Simulation summary

InAl4P5 (R3m, no. 160) by PBEsol -> lattice constant a 3.924 Å, cell length c 48.11 Å, ρ 2.932 g cm⁻³, mean distance to the closest neighbouring atom 2.379 Å, min. internuclear distance 2.351 Å
BaSrTi2O6 (Cm, no. 8), P incorporated on the O sublattice (site 3 of 4), 16.7% P-doped by PBEsol -> lattice constant a 7.364 Å, unit cell dimension b 8.594 Å, cell length c 4.979 Å, mean dopant–neighbour distance over the 2 closest atoms 2.458 Å, atomic volume change ΔΩ/Ω_0 27.87 %
Sn2GeSe6 (R-3, no. 148) by PBE+D3(BJ) -> lattice constant a 6.515 Å, cell length c 17.85 Å, ρ 5.949 g cm⁻³, mean distance to the closest neighbouring atom 2.619 Å, mean interlayer distance 5.951 Å
layered hexagonal AlN (P6_3/mmc, no. 194) by PBE -> lattice constant a 3.314 Å, cell length c 4.187 Å, ρ 3.418 g cm⁻³, mean distance to the closest neighbouring atom 1.914 Å, min. internuclear distance 1.914 Å [measured: AlN (phase not stated): density 3.26 g/cm³ (298 K, hexagonal)]
SnC (P3m1, no. 156), N incorporated on the C sublattice (site 1 of 3), 1 in every 12 substituted by PBE -> lattice constant a 3.589 Å, cell length c 9.124 Å, average distance from the impurity site to its closest neighbour 1.530 Å, atomic volume change ΔΩ/Ω_0 0.322 %
Na5H7Se4O18 (P-1, no. 2) by r²SCAN -> lattice constant a 5.923 Å, unit cell dimension b 7.240 Å, cell length c 9.829 Å [measured: a = 5.954 Å (diffraction, on the paper's own axes)]
fcc Pb by PBEsol -> lattice constant a 4.947 Å, ρ 11.37 g cm⁻³, mean distance to the closest neighbouring atom 3.498 Å, avg. distance from Pb to its 12 NNs 3.498 Å [measured: a = 4.9 Å (fcc, 298 K), density 11.3 g/cm³ (fc cubic, 293 K)]
Fe (R-3m, no. 166), biaxially strained by +4.5% in the (111) plane by PBEsol -> lattice constant a 4.115 Å, cell length c 2.371 Å
TaP (P-6m2, no. 187) by PBE -> lattice constant a 3.324 Å, cell length c 3.337 Å, ρ 11.02 g cm⁻³, mean distance to the closest neighbouring atom 2.543 Å, min. internuclear distance 2.543 Å [measured: TaP (NbAs type, I41md): density 10.9 g/cm³]
HfTaTi2O8 (Cmm2, no. 35) by PBEsol -> lattice constant a 6.621 Å, unit cell dimension b 6.697 Å, cell length c 6.101 Å, ρ 7.159 g cm⁻³, mean distance to the closest neighbouring atom 1.977 Å, avg. distance from Ta to its 6 NNs 1.992 Å
Na3AlP2 (C2/c, no. 15), As incorporated on the P sublattice, 1 in every 8 substituted by PBEsol -> lattice constant a 9.064 Å, unit cell dimension b 13.22 Å, cell length c 6.032 Å, mean dopant–neighbour distance over the 2 closest atoms 2.517 Å, atomic volume change ΔΩ/Ω_0 1.003 %
Sb2STe2 (R3m, no. 160), Se incorporated on the S sublattice, 1 in every 7 substituted by PBE+D3(BJ) -> lattice constant a 4.148 Å, cell length c 29.11 Å, mean dopant–neighbour distance over the 3 closest atoms 2.849 Å, atomic volume change ΔΩ/Ω_0 0.632 %
Hf2CN (P4/mmm, no. 123), O incorporated on the N sublattice, 1 in every 8 substituted by PBE -> lattice constant a 3.250 Å, cell length c 4.586 Å, mean dopant–neighbour distance over the 6 closest atoms 2.368 Å, atomic volume change ΔΩ/Ω_0 0.124 %
RuNiSi4 (P4/mmm, no. 123), Ag incorporated on the Ru sublattice, 1 in every 4 substituted by PBE -> lattice constant a 3.930 Å, cell length c 5.664 Å, mean dopant–neighbour distance over the 8 closest atoms 2.587 Å, atomic volume change ΔΩ/Ω_0 2.160 %
Mn3Fe3Si2 (R3m, no. 160), Al incorporated on the Si sublattice (next to 6 Fe and 2 Mn), 1 in every 8 substituted by PBE (remark: doubtful) -> lattice constant a 3.970 Å, cell length c 19.51 Å, mean dopant–neighbour distance over the 8 closest atoms 2.478 Å, atomic volume change ΔΩ/Ω_0 0.878 %
Ta2O5 (Cmmm, no. 65) by PBEsol -> lattice constant a 3.845 Å, unit cell dimension b 13.02 Å, cell length c 3.865 Å
PtPdTe4 (P2_1/c, no. 14) by PBEsol -> lattice constant a 6.615 Å, unit cell dimension b 6.605 Å, cell length c 6.585 Å, ρ 9.373 g cm⁻³, mean distance to the closest neighbouring atom 2.713 Å, conventional-cell β 90.85 °
CrAs, slab model of the (010) surface, roughly 7 angstroms thick by PBE -> lattice constant a 5.669 Å, unit cell dimension b 6.276 Å, mean distance to the closest neighbouring atom 2.469 Å, z_max − z_min of the atomic positions 5.845 Å
Cs2CuF6 (Fm-3m, no. 225) by PBEsol -> lattice constant a 8.850 Å [measured: a = 8.873 Å (diffraction)]
MgZnSe2 (R-3m, no. 166) by PBE -> lattice constant a 3.851 Å, cell length c 18.85 Å
GaAlAsSb (R3m, no. 160) by PBE -> lattice constant a 4.246 Å, cell length c 20.77 Å
CaFeP2O7 (P-1, no. 2), As incorporated on the P sublattice (site 1 of 2), 1 in every 8 substituted by PBEsol -> lattice constant a 6.466 Å, unit cell dimension b 6.504 Å, cell length c 6.600 Å, mean dopant–neighbour distance over the 4 closest atoms 1.701 Å, atomic volume change ΔΩ/Ω_0 1.185 %
ZrTiO4 (I-4m2) by PBE -> lattice constant a 3.919 Å, cell length c 10.26 Å
Al3P2As (P3m1, no. 156), Sb incorporated on the As sublattice, 1 in every 4 substituted by PBE -> lattice constant a 3.975 Å, cell length c 9.733 Å, mean dopant–neighbour distance over the 4 closest atoms 2.589 Å, atomic volume change ΔΩ/Ω_0 2.191 %